{"compound": "CuCd2AlTe4", "space_group": "I-4", "method": "r2SCAN+rVV10", "heat of formation [eV atom⁻¹]": -0.45}
{"compound": "Si2Se (010) surface", "space_group": "Ama2, #40", "method": "DFT (r2SCAN)", "specific surface energy [J/m2]": 0.75}
{"compound": "BiTl3Na2", "space_group": "C2/m, #12", "method": "Meep, on r2SCAN+rVV10", "polarization extinction ratio (PER) of the wire grid at 248 nm [dB]": 13.8, "wire-grid polarizer transmittance at 248 nm [%]": 40}
{"compound": "murdochite-type MnNi6O8", "method": "r2SCAN+U", "theoretical energy gap [eV]": 2.36}
{"compound": "Zr3C2S", "space_group": "P63/mmc, #194", "method": "DFT (r2SCAN)", "width of the energy window where the principal components of Re ε differ in sign [eV]": 0.00, "CIE 1976 a,b chroma": 12, "CIE 1976 lightness (L*)": 72, "red–green coordinate a*": 3, "color coordinate b*": 12, "minimum plasma energy over polarizations [eV]": 2.43}
{"compound": "M-YTaO4", "space_group": "C2/c", "experiment": "YTaO4 (P2/c): Young's modulus = 182 GPa (film, nanoindentation)", "method": "DFT (r2SCAN)", "modulus of elasticity in shear [GPa]": 77, "E [GPa]": 200}
{"compound": "Sc2Cu5Ga3", "space_group": "Cmc21", "system": "(131) surface", "method": "DFT (r2SCAN)", "specific surface energy [J/m2]": 1.56}
{"compound": "rocksalt YTe", "space_group": "Fm-3m, #225", "method": "r2SCAN+rVV10", "heat of formation [eV atom⁻¹]": -1.53}
{"compound": "CdCuAgGeSe4", "space_group": "I-4, #82", "method": "hybrid DFT (HSE06)", "theoretical energy gap [eV]": 0.78}
{"compound": "MgAgF3", "space_group": "Pnma, #62", "method": "r2SCAN+rVV10", "theoretical E_g (direct) [eV]": 2.69}
{"compound": "CaCu5-type Ni5La", "experiment": "bulk modulus = 127 GPa (hexagonal)", "method": "DFT (r2SCAN)", "compression modulus [GPa]": 147}
{"compound": "Ag2Cs2F5", "space_group": "P4/mmm, #123", "method": "r2SCAN+rVV10, with independent particles", "k_film(193 nm)": 0.22, "n_film(193 nm)": 1.60}
{"compound": "NbTa3S6", "space_group": "P6322, #182", "method": "Boltzmann equation in the hybrid HSE06", "HSE06 BTE fraction of phonon thermal conductivity arising from intermode tunneling at room temperature [%]": 0.36, "average phonon linewidth as a percentage of frequency at room temperature from a BTE calculation at the HSE06 level [%]": 0.25}
{"compound": "CuGe2As3", "space_group": "Cc, #9", "method": "DFT (r2SCAN)", "density ρ [g/cm^3]": 5.46, "ΔE vs. competing phases [meV/atom]": -12, "cohesive energy (E_coh) [eV atom⁻¹]": 3.44, "density of states at the Fermi level [per eV per atom]": 0.03}
{"compound": "Pb2TeS", "space_group": "R-3m, #166", "method": "AMSET without the carriers' screening of phonons (r2SCAN's bands fitted to HSE06's, with spin-orbit coupling)", "μ_p at 600 K from AMSET [cm²/(V s)]": 127, "AMSET power factor S²σ at optimal hole doping at 600 K [μW/(cm K²)]": 19.9, "S (AMSET, p = 10¹⁹ cm⁻³, T = 600 K) [μV/K]": 226, "peak p-type ZT at 600 K with an assumed lattice thermal conductivity": 0.45, "second-best-axis μ_p at 600 K computed with AMSET [cm²/(V s)]": 146, "polar optical phonon scattering rate of holes in the pure crystal at 600 K [per ps]": 100.7}
{"compound": "VFe3Si2", "space_group": "P-3m1", "method": "DFT (r2SCAN)", "V/N [Å^3/atom]": 10.8}
{"compound": "HfZrTaW3", "space_group": "R3m", "system": "(01-15) surface", "method": "DFT (r2SCAN)", "specific surface energy [J/m2]": 2.90}
{"compound": "Cu2CeTl2S4", "space_group": "C2/m, #12", "method": "r2SCANh", "theoretical energy gap [eV]": 1.18}
{"compound": "InBiS2", "space_group": "Pmc21, #26", "method": "HSE06 with spin-orbit coupling", "theoretical energy gap [eV]": 0.07}
{"compound": "scheelite-type VYO4", "experiment": "VYO4 (I41/amd): Young's modulus = 133 GPa", "method": "r2SCAN+rVV10", "modulus of elasticity in shear [GPa]": 66, "E [GPa]": 173}
{"compound": "CoCaF6", "space_group": "R-3, #148", "method": "Boltzmann equation in r2SCAN+U+rVV10", "coherence fraction κ_C/κ_L at room temperature (r2SCAN+U, BTE) [%]": 23.74, "mean fractional linewidth ⟨Γ/ω⟩ at room temperature from the r2SCAN+U phonon Boltzmann equation [%]": 6.76}
{"compound": "Al7InAs8", "space_group": "F-43m, #216", "system": "temperature: 300, mass of: In, mass: 27.0", "method": "Boltzmann equation in r2SCAN+rVV10, with In's mass set to 27", "four-phonon contribution to the total scattering rate of heat-carrying phonons at room temperature with one element's mass modified (BTE, r2SCAN) [%]": 15.9, "κ-weighted median phonon MFP at room temperature with mass substitution on one element (Boltzmann transport, r2SCAN meta-GGA) [nm]": 377.7, "a-axis lattice thermal conductivity κ_lat at room temperature with mass substitution on one element (r2SCAN, phonon BTE) [W/mK]": 60.65, "κ_L along b at room temperature (r2SCAN, phonon BTE, modified mass for one element) [W/mK]": 60.65, "lattice thermal conductivity along the c axis at room temperature (BTE, r2SCAN, one element's mass modified) [W/mK]": 60.65}
{"compound": "ordered inverse spinel TiMg2O4", "experiment": "TiMg2O4 (qandilite, Fd-3m): linear thermal expansion coefficient = 8.3 10⁻⁶/K (powder, 298 K, 25 C term of polynomial fit to lattice parameters over 25-890 C, high-temperature XRD)", "method": "DFT (r2SCAN)", "proportion of the positive part of the thermal expansion coefficient α at room temperature cancelled by phonons with Grüneisen parameter γ < 0, from the r2SCAN functional [%]": 0.00, "mean linear thermal expansion coefficient at room temperature within the full quasi-harmonic approximation (r2SCAN) [10⁻⁶/K]": 7.9, "r2SCAN thermal pressure coefficient between 300 and 1000 K [MPa/K]": 4.46}
{"compound": "monoclinic NbAlO4", "space_group": "C2/m, #12", "method": "G₀W₀@r2SCAN (with r2SCAN's spin-orbit coupling added)", "theoretical E_g^dir (G0W0+SOC) [eV]": 6.15, "smallest vertical gap minus band gap by single-shot GW including spin-orbit effects [eV]": 0.21}
{"compound": "CdBaF4", "space_group": "I41/amd, #141", "method": "r2SCAN+rVV10", "net spin moment [μB/atom]": 0.00}
{"compound": "Co3DySi2", "space_group": "Imma, #74", "method": "DFT (r2SCAN)", "remark": "4f moments left out", "net spin moment [μB/atom]": 0.00}
{"compound": "KGdS2", "space_group": "R-3m", "method": "r2SCAN+rVV10", "largest atomic magnetic moment [Bohr magnetons]": 6.97, "magnetic polarization J [T]": 0.00, "min(E_non-FM) − E_FM [meV per magnetic atom]": -2}
{"compound": "Co2Si3", "space_group": "P63/mmc, #194", "method": "DFT (r2SCAN)", "heat of formation [eV atom⁻¹]": -0.28}
{"compound": "V2Si2O7", "space_group": "P-1, #2", "method": "a symmetry test for piezoelectricity", "max. k_t² [%]": 0.0, "maximum longitudinal piezoelectric coefficient d_33 [pC/N]": 0.0, "absolute c-axis piezoelectric strain coefficient d_33 [pC/N]": 0.0, "e_33,max [C/m²]": 0.00, "maximum effective transverse piezoelectric coefficient e31,f [C/m²]": 0.00, "maximum longitudinal piezoelectric voltage coefficient [mV m/N]": 0.0}
{"compound": "NbO(PO4)", "space_group": "P4/n", "method": "r2SCAN, of the electrons alone, at long wavelengths", "birefringence Δn": 0.029, "index of refraction (n)": 1.953}
{"compound": "BaS3", "space_group": "P-421m, #113", "method": "PBEsol, with HSE06's band energies", "relative contribution of acoustic phonons to the resistivity for conduction electrons, to the nearest 5 per cent [%]": 5, "momentum relaxation time τ_m of electrons [fs]": 9, "mobility of electrons along the most favourable axis, calculated with full matrix elements [cm²/(V s)]": 26, "n-type Seebeck coefficient magnitude predicted by that model for 10¹⁸ carriers/cm³ [μV/K]": 490, "m*_DOS (electrons, HSE06 bands) [m_0]": 1.34, "electron mobility perpendicular to the c axis in a tetragonal, trigonal or hexagonal crystal [cm²/(V s)]": 26}
{"compound": "dolomite-type MgCd(CO3)2", "space_group": "R-3", "method": "r2SCAN+rVV10", "compression modulus [GPa]": 117}